{"formula": "Th2S3-type Ti2O3", "sg": "Pnma", "xc": "MACE-MPA-0 (machine-learned potential)", "volume [Å³/atom]": 9, "measured": "Ti2O3 (R-3c): volume 10.44 Å³/atom (diffraction)"}
{"formula": "monoclinic Co₂VTiSi₂", "sg": "P2₁/m", "xc": "PET-OMat-S (machine-learned potential)", "remark": "without LO-TO splitting", "top optical phonon [cm-1]": 440}
{"formula": "hcp Ti(11-20) surface", "case": "7.2 Å thick film", "xc": "PBEsol", "surface energy [J/m2]": 2.1, "measured": "Ti (P63/mmc): mean surface energy 1.7 J/m²"}
{"formula": "reidite (ZrSiO4)", "sg": "I41/a", "case": "In substituting for Zr, 25% In", "xc": "PBE", "theoretical widest gap near the Fermi level [eV]": 3.947, "theoretical gap between filled and empty levels [eV]": 0.000, "measured": "undoped ZrSiO4 (body-centred tetragonal, I41/amd): band gap 6.5 eV (approximate experimental value)"}
{"formula": "wurtzite MgTe(10-10) surface", "case": "16.0 Å thick film", "xc": "HSE06@PBE", "ionization energy [eV]": 6.3}
{"formula": "tetragonal ZrInCN(110) surface", "sg": "P4/mmm", "case": "7.0 Å thick film", "xc": "PBE", "density of states within about 0.2 eV of the Fermi level [states/eV per atom]": 0.294}
{"formula": "Fe2CoMn2", "sg": "I4mm", "case": "Pt substituting for Mn (8-fold site), 1 in 10", "xc": "PBEsol", "density of states within about 0.4 eV of the Fermi level [states/eV per atom]": 1.206, "spin polarisation near the Fermi level [%]": 26.85, "net spin moment of the cell [μB]": 43.49, "largest spin moment on one atom [μB]": 2.410}
{"formula": "ScTiN2", "sg": "Pmmn", "xc": "AM05", "theoretical band gap [eV]": 0.0}
{"formula": "rhombohedral Sb₂FeGaO₆", "sg": "R3", "case": "tin on the antimony site (site 2 of 2), site fraction 1/6", "xc": "PBE", "net spin moment of the cell [μB]": 14, "largest spin moment on one atom [μB]": 3.902}
{"formula": "monoclinic Cd₃ZnLaNaP₄", "sg": "Pm", "xc": "PET-MAD-S 1.6 (machine-learned potential)", "bulk modulus [GPa]": 59}
{"formula": "ScTaC2", "sg": "P63/mmc", "xc": "RPBE", "density of states within about 0.4 eV of the Fermi level [states/eV per atom]": 0.196}
{"formula": "tetragonal CuO(101) surface", "sg": "P4₂/mmc", "case": "5.0 Å thick film", "xc": "PBEsol", "work function [eV]": 5.6, "measured": "CuO (C2/c): work function 5.34 eV (photoemission)"}
{"formula": "Ge7C", "sg": "P-43m", "case": "neutral Cu interstitial, 32-atom cell, Ge-rich", "xc": "PBEsol", "defect formation energy [eV]": 0.8}
{"formula": "trigonal WSnS₃Se", "sg": "P3m1", "case": "bismuth on the selenium site, (0001)-oriented, in-plane biaxial strain of -1%, 1 of 4 sites doped", "xc": "r²SCAN+rVV10", "remark": "doubtful: it includes the strain energy of another functional's geometry", "substitution energy [eV]": 2.3}
{"formula": "Mo2C", "sg": "P-3m1", "case": "(11-20) surface, 4.6 Å film", "xc": "PBE", "work function [eV]": 4.0, "measured": "Mo2C (phase not stated): work function 4.74 eV"}
{"formula": "LiO₄Br", "case": "sulfur on the bromine site in a sheet, site fraction 1/4", "xc": "PBEsol", "electron affinity [eV]": 8.0}
{"formula": "PtPd₂SeS₅", "case": "free-standing 2D crystal", "xc": "HSE06", "remark": "doubtful", "ionization energy [eV]": 6.9}
{"formula": "AlP", "sg": "Imm2", "case": "As substituting for P, under -1% of biaxial strain in the (110) plane, 1 in 16", "xc": "PBE", "remark": "doubtful: it includes the strain energy of another functional's geometry", "substitution energy [eV]": 0.4}
{"formula": "monoclinic GaIn₃P₄(010) surface", "sg": "Cm", "case": "8.1 Å thick film", "xc": "HSE06@PBE", "electron affinity [eV]": 3.5}
{"formula": "orthorhombic Ti₃NbO₈", "sg": "Cmmm", "case": "neutral oxygen monovacancy (site 3 of 3), simulation box of 24 atoms", "xc": "r2SCAN", "density of states within about 0.4 eV of the Fermi level [states/eV per atom]": 0.418}
{"formula": "Mg3Zn2O5", "sg": "R-3m", "case": "neutral Zn vacancy, 40-atom cell", "xc": "PBE", "net spin moment of the cell [μB]": 1.984, "largest spin moment on one atom [μB]": 0.209}
{"formula": "orthorhombic ZnGeN₂(010) surface", "sg": "Pna2₁", "case": "9.7 Å thick film", "xc": "HSE06@PBE", "ionization energy [eV]": 6.9}
{"formula": "Te5Se", "sg": "C2", "case": "(100) surface, 5.9 Å film", "xc": "HSE06", "electron affinity [eV]": 4.9}
{"formula": "monoclinic Al₃Ga₄As₇", "sg": "Cm", "case": "neutral arsenic monovacancy (site 4 of 7), 28-atom supercell, elemental reference states", "xc": "PBEsol", "remark": "doubtful: it includes the strain energy of another functional's geometry", "defect formation energy [eV]": 2.7}